[r2SCAN+D3] I2O5 in P-1: volume = 15.2 Å³ per atom
[r2SCAN] OsZrB in Pmma: volume = 13.4 Å³ per atom
[r2SCAN+rVV10] Al2Te3 in Cc: volume = 31.9 Å³ per atom
[r2SCANh] TlSH in Cmcm: volume = 22.4 Å³ per atom
[r2SCAN] AlHF4 in C2/m: volume = 10.8 Å³ per atom
[r2SCAN] La2MgZrO6 in C2/m: volume = 13.2 Å³ per atom
[r2SCAN] BiTlCs2Br6 in Fm-3m: volume = 42.6 Å³ per atom
[r2SCAN+U] MnK2Cl5 in P4/mmm: volume = 29.1 Å³ per atom
[HSE06] TcTiCa2O6 in P21/c: volume = 11.3 Å³ per atom
[PBE] Y2K2H5 in R-3m: volume = 19.0 Å³ per atom
[r2SCAN] β-CrPO4: volume = 10.3 Å³ per atom; vs lab value: CrPO4 (Imma): volume 11.74 Å³/atom (diffraction)
[PBE] AlTi2Zr in Cmcm: volume = 18.2 Å³ per atom
[r2SCAN+rVV10] Rb2Se in P-62m: volume = 37.8 Å³ per atom; vs lab value: Rb2Se (Fm-3m): volume 42.97 Å³/atom (diffraction)
[r2SCAN+rVV10] Sn2AcBr7 in P21: volume = 31.7 Å³ per atom
[r2SCAN] Ir4PtB2 in R-3m: volume = 12.3 Å³ per atom
[r2SCAN+U] spessartine (Al2Mn3Si3O12): volume = 9.8 Å³ per atom; vs lab value: volume 9.79 Å³/atom (261 K, diffraction)
[PBE] Cs3LiBS4 in C2/m: volume = 35.4 Å³ per atom
[PBE] NaBaScBr6 in P-31c: volume = 35.7 Å³ per atom
[r2SCAN+rVV10] Tl8Rb2S5 in C2: volume = 30.0 Å³ per atom
[r2SCAN] LiBS2 in Fmmm: volume = 22.1 Å³ per atom
[r2SCAN+rVV10] cubic ZnLiSb: volume = 20.1 Å³ per atom
[HSE06] HfThO4 in I41/a: volume = 13.4 Å³ per atom
[PBE] Au4P2S6 in P-1: volume = 28.5 Å³ per atom
[r2SCAN] Ni20Fe3B6 in Fm-3m: volume = 9.6 Å³ per atom
[HSEsol] Au3CsS2 in C2: volume = 35.7 Å³ per atom; vs lab value: Au3CsS2 (P-3m1): volume 28.11 Å³/atom (diffraction)
[HSE06] RbLiWO4 in I-4: volume = 19.2 Å³ per atom
[PBE] RbClO3 in P213: volume = 22.4 Å³ per atom; vs lab value: RbClO3 (R3m): volume 17.51 Å³/atom (diffraction)
[r2SCAN] ZnRu3Lu2 in P63/mmc, without spin polarization: volume = 17.0 Å³ per atom
[PBE] Al2YCeO6 in Pmc21: volume = 10.8 Å³ per atom
[r2SCAN] GdSBr in P21/c: volume = 26.8 Å³ per atom
[r2SCAN] Ag3Cs3P2 in Cmcm: volume = 32.5 Å³ per atom
[r2SCAN+U] FeCs3F5 in C2/m: volume = 22.2 Å³ per atom